[PET-MAD-S 1.6 (machine-learned potential)] Au2Ag8InSn in P-1, #2: bulk elastic modulus = 83 GPa
[DFT (PBEsol)] Hf2ZrAlN in Cmc21, #36: bulk elastic modulus = 155 GPa
[DFT (PBEsol)] ScPd2Zn3 in P6/mmm: bulk elastic modulus = 128 GPa
[r2SCAN+D3(BJ)] AuTe2Br in P1, #1: bulk elastic modulus = 36 GPa
[PET-OMat-S (machine-learned potential)] Nb3VCr2Co2 in I4mm: bulk elastic modulus = 192 GPa
[PET-OMAD-S (machine-learned potential)] Ti5SeS3 in Cm: bulk elastic modulus = 95 GPa
[SevenNet-l3i5 (machine-learned potential)] Na2LiNb3Rh3In3 in Imm2, #44 (remark: doubtful: it relaxed to a cell whose proportions differ from the given one's by over 8%): bulk elastic modulus = 108 GPa
[r2SCAN meta-GGA] ordered Hf0.25Zr0.75PdGe in Pm, #6: bulk elastic modulus = 162 GPa
[DFT (PBEsol)] CdGePAs in I212121, #24: bulk elastic modulus = 68 GPa
[DFT (PBEsol)] Mg4HfAg5 in P4/mmm, #123: bulk elastic modulus = 80 GPa
[r2SCAN meta-GGA] AlN (aluminum nitride) in P42/mnm, #136: bulk elastic modulus = 200 GPa; vs experimental value: AlN (P63mc): bulk modulus 201 GPa
[rVV10] ordered In0.75Ga0.25Se0.75S0.25 in Pmc21, #26: bulk elastic modulus = 28 GPa
[DFT (PBEsol)] BaPdSeS in P21/m, #11: bulk elastic modulus = 41 GPa
[rVV10] GeSb4Se4 in P-3m1, #164: bulk elastic modulus = 40 GPa
[PET-OMat-S+D3(BJ) (machine-learned potential)] Cs2LiAlCl6 in P-3m1, #164: bulk elastic modulus = 16 GPa
[DFT (PBEsol)] Zn2Si2P3Sb in C2: bulk elastic modulus = 81 GPa
[EAM (force field)] Ti3PdAl2 in Cmmm, #65 (remark: doubtful: it relaxed to a cell whose proportions differ from the given one's by over 8%): bulk elastic modulus = 95 GPa
[DFT (PBEsol)] ZrMoO4 in Cmmm, #65: bulk elastic modulus = 226 GPa
[PET-OMAD-S (machine-learned potential)] CuGa2PS2 in I-4m2, #119: bulk elastic modulus = 81 GPa
[DFT (PBEsol)] MnFe4Ge3 in Im-3m: bulk elastic modulus = 233 GPa
[DFT (PBEsol)] AuCu3 in Pmmm, #47: bulk elastic modulus = 169 GPa; vs experimental value: AuCu3 (Pm-3m): bulk modulus 152 GPa
[PET-OMat-S (machine-learned potential)] CrRh2Pt3 in Cm, #8: bulk elastic modulus = 233 GPa
[MACE-MPA-0 (machine-learned potential)] LaMnRuP2 in I-4m2, #119 (remark: doubtful: it relaxed to a cell whose proportions differ from the given one's by over 8%): bulk elastic modulus = 89 GPa
[PET-OMat-S (machine-learned potential)] Ge4C in C2/m, #12: bulk elastic modulus = 81 GPa